First-principles data

At the PET-OMAD-S (machine-learned potential) level, Heusler LuCu2In (remark: without LO-TO splitting) shows a highest zone-center phonon frequency of 153 cm-1.
At the GGA-PBEsol level, B1 Ga1 N1 P1 (P3m1) ((0001) biaxial strain, ε = +3.6%) (remark: doubtful: the gap is so narrow that the bands may be inverted) shows a mean electron effective mass of 0.22 m_e.
According to PET-OMAD-S (machine-learned potential), Nb1 Pt2 (Immm) has a bulk modulus of 238 GPa.
At the SevenNet-l3i5 (machine-learned potential) level, ordered Sn0.5Ge0.25Si0.25 (P-4m2) shows a formation energy of 0.1 eV/atom.
According to GGA-PBEsol, C1 N1 Na1 O1 (R3m) has a hole mass (harmonic mean over directions) of 2.444 m_e.
At the PBE+D3 level, ZnTe (F-43m) (+3% uniaxial strain along [111], other dimensions held) shows a hole mass (harmonic mean over directions) of 0.182 m_e, an energy relative to the unstrained cell of 6.690 meV/atom and a uniaxial stress, positive in tension of 2.587 GPa. Experiment gives unstrained ZnTe (zincblende, F-43m) a hole mass of 0.65 m_e.
According to GGA-PBE, Al1 Cu1 Ti2 (P4mm) has a mean Fermi velocity of 2.390 10⁵ m/s.
According to GGA-PBE, cubic SrF2 (Fm-3m) (at 3 GPa) has a volume of 16 Å³/atom. In the lab, SrF2 (Fm-3m) at ambient pressure shows a volume of 15.54 Å³/atom (diffraction).
According to GGA-PBEsol, KO (P63/mmc) has a computed smallest direct gap of 2.282 eV.
According to vdW-DF2, fcc Pd has a bulk modulus of 107 GPa. When it is measured, the bulk modulus is 195 GPa.
According to rSCAN, zinc-blende AlP (F-43m) has a computed smallest direct gap of 3.882 eV. In experiments on AlP (F-43m), the smallest direct gap is 3.63 eV (zincblende, 4 K, optical).
At the r²SCAN level, CdZnS2 (P-4m2) shows a mean electron effective mass of 0.17 m_e.
At the GGA-PBEsol level, face-centered cubic Tc shows a bulk modulus of 325 GPa. Experiment gives Tc (P63/mmc) a bulk modulus of 281 GPa.
At the GW (G0W0@PBE) level, LiMgAs (F-43m) shows a computed band gap of 2.1 eV.
At the r²SCAN level, Ag (Fm-3m) shows an electron-phonon coupling constant λ of 0.140 and an electrons' mean free path at 300 K of 49.54 nm. As measured, it has an electron–phonon coupling constant of 0.13 (recommended thermodynamic lambda).
According to HSE, ordered Ge0.5Si0.5C (P-6m2) has a computed smallest direct gap of 2.310 eV.